Computed values

compound & space group & case & expt. & functional & remark & result \\
\hline
Ga2AlAs3 & Imm2 & +1.6% biaxial strain in the (001) plane, other dimensions held & - & GFN1-xTB (tight binding) & without LO-TO splitting & ω_max(Γ) 306 1/cm \\
Nb2SSe3 & P-6m2 & - & - & PBE+D3(BJ) & - & atomic volume 20.6 Å³/atom \\
LaRu3Si2 & P6/mmm & - & - & PBE & - & density of states within about 0.2 eV of the Fermi energy 1.007 states/eV per atom \\
YBiTe3 & R3m & +1.6% (0001) biaxial strain & unstrained YBiTe3 (Bi2Te2S type, R-3m): density = 6.7 g/cm³ (X-ray density) & PBE+D3(BJ) & - & unit cell dimension a 4.392 angstrom; unit-cell edge length c 30.33 angstrom; ρ 6.692 g/cm3; ⟨d_NN⟩ 3.049 angstrom; min. Te–1NN distance 3.007 angstrom; maximum first-shell bond length around tellurium 3.336 angstrom \\
AuCu2 & P-3m1 & uniaxially strained by -3% along [0001] & - & PET-OMAD-S (machine-learned potential) & - & atomic volume 13.5 Å³/atom \\
zinc-blende GaP & F-43m & - & bulk modulus = 89.3 GPa & TPSS & - & compression modulus 79 GPa \\
Sb2Se2Te & - & sheet, +2.25% biaxial strain in its plane & - & MACE-MPA-0 (machine-learned potential) & - & E(ε) − E(0) 6.201 meV atom⁻¹; mean normal membrane stress (tension positive) 1.404 N/m \\
strontium diazenide & I4/mmm & - & - & PBEsol & without LO-TO splitting & ω_max(Γ) 1567 1/cm \\
CsSr2V3O10 & P4/mmm & - & - & r2SCAN & - & net spin moment 0.00 μB/atom \\
MnFe2O3 & Cmmm & - & - & PBE+U & - & formation energy per atom -1.63 eV per atom \\
wurtzite cadmium(II) oxide & - & - & CdO (rocksalt, Fm-3m): highest zone-centre phonon = 262 cm⁻¹ (infrared measurements) & PET-OMat-S (machine-learned potential) & without LO-TO splitting & ω_max(Γ) 428 1/cm \\
Sn5Ge3 & Cm & Cm ordered phase, 50% dissimilar pairs & - & r2SCAN & - & ρ 5.543 g/cm3; ⟨d_NN⟩ 2.635 angstrom; unit cell dimension a 16.30 angstrom; cell length b 4.403 angstrom; unit-cell edge length c 7.630 angstrom; conventional unit-cell parameter β 117.4 ° \\